Calculated properties

CaInGe in P63/mmc, neutral In vacancy, 36-atom cell; HSE12; average DOS within approximately ±0.4 eV of the Fermi level 0.150 states/eV per atom
MgTa2O6 (magnesium tantalate) in No. 12; rSCAN; cell volume per atom 12.3 Å³ per atom; vs lab value: MgTa2O6 (P42/mnm): volume = 11.38 Å³/atom (diffraction)
Zr2Ta4C5Si in Pm, neutral Ta vacancy (6-fold site), 24-atom cell, from the pure elements; DFT-r2SCAN; ΔE_f 4.82 eV
BaMg2Au in R3m; PET-OMAD-S (machine-learned potential); G_H 11.21 GPa; E_VRH 29.86 GPa; elastic stiffness coefficient c11 54.90 GPa; elastic stiffness coefficient c12 33.39 GPa; elastic stiffness coefficient c13 17.33 GPa; elastic stiffness coefficient c33 34.56 GPa
Nb3B2(101) surface in No. 127, 8.7-Å-thick slab; DFT-HSE06; WF 3.74 eV; vs lab value: Nb3B2 (P4/mbm): work function = 3.35 eV (extrapolated to 0 K from linear high-temperature dependence)
Mg4ZrTiO8 in No. 2; TM (remark: doubtful: it includes the strain energy of another functional's geometry); ΔE_f -2.93 eV per atom
Mg7ZnO8 in No. 123, neutral vacancy on the Mg sublattice (VMg) (site 4 of 4), 32-atom simulation cell; PBEsol+D3(BJ) (remark: doubtful: the moment doesn't fit the electron count, so bands are partly filled on this k-mesh); calculated maximum bandgap in the neighbourhood of the Fermi energy 3.677 eV; calculated HOMO-LUMO gap 0.000 eV
Sc6As5Se in C2/m; DFT-r2SCAN; B_0 91 GPa
TaWMo2C4 in No. 156, neutral vacancy on the Mo sublattice (VMo) (site 2 of 2), 32-atom simulation cell; DFT-r2SCAN; average nearest-neighbor outward relaxation at the defect site 0.114 Å; maximum atomic displacement in the host lattice 0.133 Å
Sr2ZnO2I2 in No. 139, two-dimensional crystal, 2-layer-thick film; r2SCAN+D4; EA 3.37 eV
Y2VAsO8 in No. 119; DFT-HSE06; elastic stiffness coefficient c44 57.86 GPa; Poisson's ratio (Voigt–Reuss–Hill average) 0.319; polycrystalline P-wave velocity 6.855 km/s; polycrystalline shear wave velocity 3.537 km/s; Debye temperature derived from elastic moduli 499.1 K
Sr5SSe4 in I4/mmm, (100) surface, 6.5 Å film; DFT-HSE06; EA 2.32 eV
YC (yttrium monocarbide) in No. 12, (010) face, 8.7-Å-thick slab; HSE12s; WF 3.21 eV
Pd7GaAs2(100) surface in No. 139, 5.9-Å-thick slab; r2SCAN+SOC; WF 4.54 eV
NbFeS5 in No. 11; r2SCAN+rVV10 (remark: doubtful); cell volume per atom 18.5 Å³ per atom
Mg5Rh6Bi in No. 65; DFT-r2SCAN; average DOS within approximately ±0.4 eV of the Fermi level 0.353 states/eV per atom
Au in Im-3m, Y substituting for Au, 1 in 32; SOGGA; average DOS within approximately ±0.4 eV of the Fermi level 0.275 states/eV per atom
Zr2S3 in No. 163; DFT-r2SCAN; a-axis lattice constant 6.271 Å; c 12.39 Å
Pd6Au5Al(001) surface in No. 71, 18.7-Å-thick slab; DFT-PBEsol; E_surf 1.41 J/m2
Sc2TeSe in No. 187, neutral interstitial He atom (He_i), 36-atom simulation cell; DFT-PBEsol; average DOS within approximately ±0.4 eV of the Fermi level 0.704 states/eV per atom
Sr6N2OF3 in C2/m, neutral Cu interstitial, 36-atom cell, from the pure elements; SCAN+rVV10 (remark: doubtful: it includes the strain energy of another functional's geometry); ΔE_f 2.43 eV
NbMo3Se6Te2 in P1, Bi substituting for Te (next to 1 Mo and 2 Nb), 1 in 4; rev-vdW-DF2 (remark: doubtful: it includes the strain energy of another functional's geometry); substitutional energy 0.85 eV
Mo2GaC MAX phase, substitutional Pd impurity at the Ga site (PdGa), 1 out of 8; TM; average DOS within approximately ±0.4 eV of the Fermi level 0.600 states/eV per atom
LuPtSn in No. 189; r2SCAN+SOC; average DOS within approximately ±0.2 eV of the Fermi level 0.293 states/eV per atom